HISS+SOC run on Al2PAs, (110) film, about 8 Å thick, with Sb for the outermost As finished: computed lowest direct band-gap energy E_dir = 2.261 eV
evGW@r2SCAN run on Sr3NBi (P6_3/mmc) finished: computed maximum gap around the Fermi energy = 0.417 eV, computed occupied-unoccupied gap = 0.417 eV; vs measured: Sr3NBi (Pm-3m): band gap = 0.89 eV (powder, diffuse reflectance)